First-principles data

Q: What does PBEsol give for Mo₂W₂Ge₃Si₅ (space group Amm2, orthorhombic)?
A: The mean density of states in a window of roughly ±0.4 eV centred on EF is 0.170 states/eV per atom.

Task: estimate the PBE result for Nb₃Ta₂N₅ (space group Amm2, orthorhombic).
Answer: atomic volume 10.9 Å3/atom

Q: What does PET-MAD-S 1.6 (machine-learned potential) give for InGaZnO4 (space group R3m) (+2% biaxial strain in the (0001) plane)?
A: The total energy per atom referenced to zero strain is 7.493 meV per atom and the average in-plane stress (tensile positive) is 4.991 GPa.

Q: What does PET-OMat-S (machine-learned potential) give for InGa4As2Sb3 (space group R3m) (+2% biaxial strain in the (0001) plane)?
A: The total energy per atom referenced to zero strain is 7.406 meV per atom and the average in-plane stress (tensile positive) is 1.993 GPa.

Task: estimate the optB86b-vdW result for β-Ge₃N₄ (starting from the P63/m structure) (remark: doubtful: it includes the strain energy of another functional's geometry).
Answer: ΔE (vs. I4̄3d phase) -30.52 meV per atom

Task: estimate the GFN1-xTB (tight binding) result for GeC₃ (space group P6̄m2, hexagonal).
Answer: atomic volume 14.0 Å3/atom

Q: What does PBE0@PBE give for PbSrF₄ (space group R3̄m, rhombohedral)?
A: The theoretical lowest direct band-gap energy E_dir is 7.110 eV.

Q: What does r2SCAN+rVV10 give for GeSe (space group P6₃mc, hexagonal) (remark: doubtful: it includes the strain energy of another functional's geometry)?
A: The ΔE (vs. R3m phase) is 179.0 meV per atom.

Q: What does PBEsol give for CuCdO2 (space group P4/nmm) (on the lattice of CuZnO2)?
A: The ⟨dNN⟩ is 2.056 angstrom and the average nearest-neighbor distance at the 4-coordinate Cd site is 2.159 angstrom.

Q: What does rigid-ion Morse (force field) give for cubic BaZrO3 (space group Pm-3m) (+3% biaxial strain in the (001) plane) (remark: without LO-TO splitting)?
A: The highest Γ-point phonon frequency is 867 1/cm.
Measurements on unstrained BaZrO3 (cubic perovskite, Pm-3m) find a highest zone-centre phonon of 520 cm⁻¹ (ceramic, IR spectroscopy).

Q: What does PET-OMAD-S (machine-learned potential) give for TaW₃Si₈ (space group P2/m, monoclinic)?
A: The atomic volume is 13.6 Å3/atom.

Task: estimate the LDA result for Mo₃Ta₃C₄ (space group P3m1, trigonal).
Answer: mean density of states in a window of roughly ±0.4 eV centred on EF 0.477 states/eV per atom

Task: estimate the rev-vdW-DF2 result for PbSnCS (space group P3m1).
Answer: formation energy per atom 0.44 eV/atom

Q: What does SevenNet-0 (machine-learned potential) give for WZrN₂ (space group P3m1, trigonal)?
A: The formation energy per atom is -0.78 eV/atom.

Task: estimate the LDA result for CrSb₂ (space group Fdd2, orthorhombic) (-3% (010) biaxial strain).
Answer: magnetic moment 0.00 μB/atom
When unstrained CrSb2 (I4/mcm) is measured, the saturation moment per atom is 0.4 μB (saturation moment).

Task: estimate the PBE result for Sn₂CdZnO₆ (space group R3, rhombohedral).
Answer: atomic volume 12.9 Å3/atom